## TiCsF3 (Pm-3m)
PBEsol results
largest local magnetic moment (spin contribution): 1.650 μ_B

## Sn2Co3S2 (R-3m)
HSE06 results
largest local magnetic moment (spin contribution): 0.540 μ_B
experiment: ordered moment = 0.32 μB (rhombohedral shandite-type, kagome Co layers, single crystal, for Co, 2 K, bulk magnetization)

## Li2MgMn3O8 (R-3m)
PW91 results
largest local magnetic moment (spin contribution): 2.820 μ_B
experiment: Li2MgMn3O8 (cation-ordered cubic spinel, P4332): ordered moment = 3 μB (powder, for Mn, 1.8 K, SQUID magnetisation isotherm up to 7 T)

## (001) K2NiF4-type VSr2O4 surface, 18.8 Å film
HSE06 results
largest local magnetic moment (spin contribution): 0.812 μ_B